Simulation summary

Ge₂Si (No. 2), V_{Ge}⁰ (site 2 of 4), 24-atom cell, Ge-rich
functional: PET-MAD-S 1.6 (machine-learned potential)
defect formation energy: 3.00 eV

Al₂AsIn₂Sb₃ (No. 35)
functional: revPBE+D3(BJ)
remark: doubtful: it includes the strain energy of another functional's geometry
energy of formation: -0.04 eV/atom

orthorhombic BaCl₂, (001) facet, 9.4 Å film
functional: GGA-PBEsol
ionization energy: 6.86 eV

TaNbCP (P-6m2), (11-20) surface, 4.0 Å film
functional: GGA-PBE
work function: 4.44 eV

Al₅As₄GaSb₂ (No. 156)
functional: optB88-vdW
remark: doubtful: the gap is so narrow that the bands may be inverted
mean electron mass: 0.08 m_e

FePd (No. 194), (10-10) facet, 6.9 Å film
functional: GGA-PBEsol
surface energy: 1.82 J/m2

FeIrAl2 (Fm-3m), Zn substituting for Al, 12.5% Zn
functional: GGA-PBEsol
lattice constant a: 5.854 Å
mean distance from the doped site to its 8 nearest neighbours: 2.539 Å
change in volume per atom: 0.387 %

TiSi2-type Al₂Ru, Hg_{Al}, 1 in 16
functional: WC
remark: doubtful: it includes the strain energy of another functional's geometry
substitution energy: 2.47 eV

LiMg₇ (No. 229)
functional: PET-MAD-S 1.6 (machine-learned potential)
energy of mixing from Li and Mg in the Im-3m structure: -20.76 meV/atom
Poisson's ratio (Hill average): 0.283

InSbSe₂Te, ultrathin sheet
functional: GGA-PBEsol
energy of formation: -0.29 eV/atom

O₄ScTa (No. 7)
functional: MACE-MPA-0+D3(BJ) (machine-learned potential)
energy of formation: -3.38 eV/atom

ordered Sn₀.₂₅Si₀.₂₅Ge₀.₅ (No. 115)
functional: r2SCAN meta-GGA
volume: 24.8 Å³/atom

C₂SiTa (No. 156), C_{Si}⁰ (site 1 of 2), under +1.5% of biaxial strain in the (0001) plane (on the ordered crystal's own axes), 32-atom cell, from the pure elements
functional: MACE-MPA-0 (machine-learned potential)
defect formation energy: 4.65 eV

ordered Ta₀.₅Nb₀.₅N, thin (10-10)-oriented layer, about 10 Å thick, with P for the outermost N
functional: GGA-PBE
density of states within about 0.2 eV of the Fermi level: 0.462 states/eV per atom

ordered W₀.₅Mo₀.₅Si₂ (No. 12)
functional: GGA-PBE
bulk modulus: 212 GPa

CaCd₂P₂ (No. 164), (11-20) facet, 8.5 Å film
functional: GGA-PBE
computed band gap: 0.74 eV
measured: bulk CaCd2P2 (P-3m1): band gap 1.58 eV (powder, photoluminescence)

ordered In₀.₅Al₀.₅N (No. 156)
functional: HSE06@PBE
computed smallest direct gap: 2.052 eV
measured: In0.5Al0.5N (alloy, wurtzite, P63mc): optical gap 2.56 eV (film, sputtered on sapphire, degenerate n-type 10^20-10^21 cm-3, Burstein-Moss shifted)

GaSe, ultrathin sheet, under +2% of biaxial strain in its plane
functional: r2SCAN meta-GGA
electron affinity: 3.88 eV

CoMnNiPd (No. 25), (110) facet, 8.5 Å film
functional: revPBE
work function: 4.44 eV

ordered AlAs₀.₅P₀.₅ (No. 8)
functional: GFN1-xTB (tight binding)
bulk modulus: 68 GPa

ordered Ge₀.₇₅Si₀.₂₅O₂ (No. 5), V_{O}⁰ (site 4 of 4), 24-atom cell
functional: GGA-PBE
mean outward shift of the defect site's first shell of neighbours: -0.284 Å
largest shift of a host atom: 0.371 Å

Gd₃InO₁₂Sc₄ (No. 156)
functional: B3LYP
largest spin moment on one atom: 6.805 μB

PtSSi (No. 198), (001) facet, 11.7 Å film
functional: HSE06@PBE
electron affinity: 4.88 eV

NiPt₅Si₈V₂ (No. 6)
functional: SevenNet-l3i5 (machine-learned potential)
elastic Debye temperature: 318.5 K

Sr2LaRuO6 (R-3)
functional: HSE06 hybrid DFT
remark: not the ground state
computed widest gap near the Fermi level: 2.328 eV
computed gap between filled and empty levels: 2.328 eV
largest spin moment on one atom: 2.213 μB

As₄CdSY₄ (No. 160), (11-20) facet, 4.5 Å film
functional: DFT-LDA
electron affinity: 4.10 eV

AgLiNa₆S₄ (No. 2), V_{Na}⁰ (4-fold site), 24-atom cell, from the pure elements
functional: GGA-PBEsol
defect formation energy: 3.17 eV

ordered Ga₀.₈Al₀.₂Sb (No. 44), (100) facet, 6.5 Å film
functional: PET-MAD-S 1.6 (machine-learned potential)
surface energy: 0.61 J/m2

Mg₂O₃Zn (No. 139)
functional: PBE+D3
computed widest gap near the Fermi level: 2.301 eV
computed gap between filled and empty levels: 2.301 eV

AlAsInP (No. 156), (11-20) facet, 8.1 Å film
functional: PBE+D3
remark: doubtful: it includes the strain energy of another functional's geometry
surface energy: 0.63 J/m2

ordered PtGe₀.₅Si₀.₅ (No. 31), (100) facet, 3.7 Å film
functional: GGA-PBE
work function: 4.84 eV

LiGaGe (P63mc), (11-20) surface, 4.2 Å film
functional: SCAN
computed smallest direct gap: 0.213 eV